{"formula": "Zn2ZrMg", "case": "(110) thin film, thickness ≈ 12 Å, Hf substituted for the outermost Mg", "xc": "HSE06", "work function [eV]": 4.3}
{"formula": "BiAsTe3", "sg": "P2_1/m", "xc": "SevenNet-l3i5 (machine-learned potential)", "average volume per atom [Å^3/atom]": 35}
{"formula": "AlInSc2N4", "sg": "P4mm", "xc": "r²SCAN", "theoretical smallest valence-to-conduction band gap at the same k-point [eV]": 0.815}
{"formula": "(110) Au3LaSr surface", "sg": "Cmcm", "case": "7.9 Å thin film", "xc": "HSE06", "remark": "doubtful", "work function [eV]": 2.8}
{"formula": "V7Pt", "sg": "I4/mmm", "case": "(100) surface, 8.4 Å film", "xc": "PBEsol", "N(E) within ~0.2 eV of E_F [states/eV per atom]": 1.099}
{"formula": "InNi5Te", "sg": "P4/mmm", "case": "neutral In-site vacancy, supercell size: 28 atoms, reference: pure elements", "xc": "PBEsol", "defect formation energy [eV]": 2.6}
{"formula": "(110) InPd2Mg3 surface", "sg": "P4/mmm", "case": "8.7 Å thin film", "xc": "HSE06", "work function [eV]": 4.0}
{"formula": "IrCo2MoTi2Si3", "sg": "Pm", "xc": "TM", "theoretical band gap [eV]": 0.0}
{"formula": "AlGa7P2Sb6", "sg": "R3m", "xc": "BEEF-vdW", "theoretical gap between the highest occupied and lowest unoccupied levels [eV]": 0.000}
{"formula": "PtS2Cl2", "sg": "C2/m", "case": "2D form, 4 monolayers", "xc": "GW (G0W0 from r2SCAN)", "theoretical band gap [eV]": 1.8}
{"formula": "Nb3WSe8", "case": "sheet", "xc": "TM", "N(E) within ~0.4 eV of E_F [states/eV per atom]": 0.533}
{"formula": "Sn3Ge2Si7", "sg": "Cm", "case": "Al on the Sn site (next to 3 Si and 1 Sn), 16.7% Al doping", "xc": "PBEsol", "N(E) within ~0.4 eV of E_F [states/eV per atom]": 0.123}
{"formula": "Zn2CdPbSe4", "sg": "I-4", "case": "Ag on the Pb site, 1-in-4 replacement", "xc": "PBEsol", "remark": "doubtful", "net spin magnetisation per cell [Bohr magnetons]": 0.111, "largest on-site spin moment [Bohr magnetons]": 0.038}
{"formula": "WNb2Se2Te4", "sg": "P3m1", "case": "neutral Nb-site vacancy (site 1 of 2), supercell of 36 atoms", "xc": "r2SCAN+rVV10", "N(E) within ~0.4 eV of E_F [states/eV per atom]": 0.448}
{"formula": "NiZrGe", "sg": "Pnma", "xc": "r²SCAN", "crystallographic density D_x [g/cm3]": 7.927, "mean nearest-neighbour (NN) spacing [Å]": 2.520, "a [Å]": 6.559, "b [Å]": 3.880, "lattice parameter c [Å]": 7.327, "average nearest-neighbor distance around Zr (CN = 16) [Å]": 3.052, "expt.": "a = 6.553, b = 3.883, c = 7.36 Å (quoted from experiment, on the paper's own axes)"}
{"formula": "Pd2TiMg", "sg": "Cmmm", "xc": "PBEsol", "average volume per atom [Å^3/atom]": 15}